Simulation summary

- Ni2BiBr in P-6m2, hexagonal, at 10 GPa: WC theoretical band gap 0.00 eV
- FeCoPd in I4mm: MACE-MPA-0 (machine-learned potential) (remark: doubtful: it relaxed to a cell whose proportions differ from the given one's by over 8%) elastic constant C44 92.71 GPa, Poisson's ratio (Hill average) 0.334, longitudinal speed of sound in a polycrystal 4.952 km/s, transverse speed of sound in a polycrystal 2.474 km/s, elastic Debye temperature 351.0 K
- SnGe in Pmm2, orthorhombic, -3% uniaxial strain along [010]: DFT-r2SCAN density of states within about 0.2 eV of the Fermi level 0.070 states/eV per atom
- HfZrTiN3 in P3m1, trigonal: DFT-PBEsol lattice constant a 3.136 Å, lattice constant c 7.639 Å, density 9.177 g/cm³, mean distance to the nearest neighbour 2.191 Å, shortest distance from N to its first shell of neighbours 2.140 Å, longest distance from N to its first shell of neighbours 2.283 Å
- rutile MgF2 in P42/mnm, started as Pnnm: DFT-PBE theoretical smallest direct gap 7.443 eV [experimental value: band gap 12.0 eV]
- rhombohedral LaAlO3 in R-3c, rhombohedral, +2% biaxial strain in the (0001) plane: DFT-r2SCAN volume 11.2 Å³ per atom [experimental value: unstrained LaAlO3 (R-3c): volume 11.05 Å³/atom (diffraction)]
- ScNb2 in P6_3/mmc, hexagonal: DFT-PBE (remark: doubtful: it includes the strain energy of another functional's geometry) formation energy 0.27 eV per atom
- WC-type MoN: MACE-MPA-0 (machine-learned potential) volume 9.9 Å³ per atom [experimental value: MoN (P63mc): volume 10.01 Å³/atom (diffraction)]
- V2O4Se in C2/m, monoclinic, at 6 GPa: DFT (LDA) density of states within about 0.2 eV of the Fermi level 0.670 states/eV per atom
- Sr2HfTiO6 in P4/mcc, tetragonal: SevenNet-l3i5 (machine-learned potential) highest zone-centre vibration of the computed cell 827.5 cm⁻¹, energy relative to the I4/m order 8.181 meV/atom
- W2MoO9 in P-3m1, trigonal: r²SCAN+rVV10 (remark: doubtful: it includes the strain energy of another functional's geometry) formation energy -2.21 eV per atom
- cubic SrTiO3, +3% uniaxial strain along [001]: PET-OMat-S (machine-learned potential) volume 12.5 Å³ per atom [experimental value: unstrained SrTiO3 (Pm-3m): volume 11.85 Å³/atom (diffraction)]
- Sc2GaIn3N6 in Cm, -1% biaxial strain in the (100) plane: DFT-PBEsol theoretical band gap 1.37 eV
- Cd5ZnS3Se3 in P3m1, trigonal: DFT-r2SCAN (remark: without LO-TO splitting) highest zone-center phonon frequency 316 cm⁻¹
- galena (PbS): DFT-r2SCAN volume 26.7 Å³ per atom [experimental value: volume 25.91 Å³/atom (150 K, diffraction)]
- CaP6 in Pm-3m: DFT-r2SCAN formation energy 0.65 eV per atom
- Zr4S5Se3, sheet, +1.6% biaxial strain in its plane: GFN1-xTB (tight binding) mean electron effective mass 1.34 electron masses
- MgZnO2 in P3m1, trigonal, +1% biaxial strain in the (10-10) plane: DFT-PBE (remark: doubtful) hole mass (harmonic mean over directions) 0.762 m_e
- Cs2AgGaF6 in Fm-3m, cubic: PET-OMAD-S (machine-learned potential) volume 16.7 Å³ per atom
- A15 Ti3Ir in Pm-3n: DFT-r2SCAN lowest optical phonon at the zone centre (negative if imaginary) 97.65 cm⁻¹
- Pb3Ge3STe5 in Pmmm, orthorhombic: SevenNet-0 (machine-learned potential) lowest optical phonon at the zone centre (negative if imaginary) -149.5 cm⁻¹
- BaPbTi2O6 in I4mm, +1.6% biaxial strain in the (001) plane: PET-OMat-S+D3(BJ) (machine-learned potential) energy relative to the unstrained cell 4.497 meV/atom, mean in-plane stress, positive in tension 3.584 GPa
- Cd6S3Te2Se in P31m: DFT-PBE volume 29.8 Å³ per atom
- Au3InSn4 in P-3m1, trigonal, -2.25% biaxial strain in the (11-20) plane: DFT (LDA) volume 23.2 Å³ per atom
- Ni2CN in P4/mmm, tetragonal: DFT-PBE volume 8.5 Å³ per atom
- ZrTi3N4 in Pm-3m, cubic: DFT-PBEsol density 6.016 g/cm³, mean distance to the nearest neighbour 2.157 Å, lattice constant a 4.314 Å, mean distance from the Zr site to its 6 nearest neighbours 2.157 Å
- AgCuNiSn in F-43m, cubic: PET-OMat-S (machine-learned potential) (remark: without LO-TO splitting) highest zone-center phonon frequency 171 cm⁻¹
- MnZrO3 in R3c, rhombohedral, -1% biaxial strain in the (0001) plane: DFT-r2SCAN largest spin moment on one atom 4.455 μB
- Pd2CuIn in P-6m2, at 4 GPa: DFT (LDA) volume 14.7 Å³ per atom
- Ga5AlP6 in Cm, monoclinic: DFT-PBEsol theoretical smallest direct gap 1.618 eV
- In6PAs5 in P3m1, trigonal: MACE-MPA-0 (machine-learned potential) (remark: without LO-TO splitting) highest zone-center phonon frequency 302 cm⁻¹
- W3Mo in P2/m, monoclinic, +1.5% shear strain between [001] and [010]: DFT-PBE (remark: doubtful: the differences between the cells may be largely numerical noise or rounding) density of states within about 0.2 eV of the Fermi level 0.471 states/eV per atom, mean Fermi velocity 7.536 10⁵ m/s